Calculated properties

Compound & Space group & Case & Functional & Average volume per atom [Å3/atom] & experimental value \\
\hline
fluorite-type PtSn$_2$ & - & -0.75% biaxial strain in the (111) plane & r²SCAN & 23 & unstrained PtSn2 (Fm-3m): volume = 22.19 Å³/atom (diffraction) \\
Ir$_3$Si$_2$ (iridium silicide) & P$\bar{3}$m1, trigonal & -2% biaxial strain in the (0001) plane & GGA-PBEsol & 14 & - \\
Ru-Al compound RuAl$_3$ & P6$_3$/mmc, hexagonal & - & PET-MAD-S 1.6 (machine-learned potential) & 15 & - \\
Hf-Mn-Pd compound Hf$_3$Mn$_2$Pd & P4/mmm, tetragonal & - & r²SCAN & 16 & - \\
strontium dibromide (SrBr$_2$) & P6$_3$/mmc, hexagonal & - & HSE & 31 & SrBr2 (P4/n): volume = 32.08 Å³/atom (diffraction) \\
Co$_6$InO$_8$ (cobalt indium oxide) & Fm$\bar{3}$m, cubic & - & r²SCAN & 12 & - \\
MgLa$_3$N (magnesium lanthanum nitride) & Pmmm, orthorhombic & - & r²SCAN & 28 & - \\
Sc$_2$STe$_2$ & R$\bar{3}$m, rhombohedral & - & rev-vdW-DF2 & 25 & - \\
Zr$_3$Ti$_3$Ta$_2$N$_2$ (zirconium titanium tantalum nitride) & Fmmm, orthorhombic & - & r²SCAN & 16 & - \\
Cu-Ru compound Cu$_8$Ru & I4/mmm, tetragonal & - & HSE & 12 & - \\
Ba2ZnAsBi & P21/m & - & r²SCAN & 36 & - \\
Pd-Ag compound Pd$_3$Ag$_2$ & P4/mmm, tetragonal & -1% biaxial strain in the (001) plane & HSEsol & 15 & - \\
Ti-Ni-Pt compound TiNi$_2$Pt & P4/mmm, tetragonal & +3% biaxial strain in the (001) plane & PET-MAD-S 1.6 (machine-learned potential) & 13 & - \\
Ca$_4$Mg$_4$Si$_3$Ge & I4mm, tetragonal & +1% biaxial strain in the (001) plane & PET-MAD-S 1.6 (machine-learned potential) & 24 & - \\
RbUF$_6$ (rubidium uranium fluoride) & R$\bar{3}$, rhombohedral & - & LDA+U & 15 & - \\
Sb$_2$S$_2$Se & R3m, rhombohedral & - & r²SCAN+D3(BJ) & 25 & - \\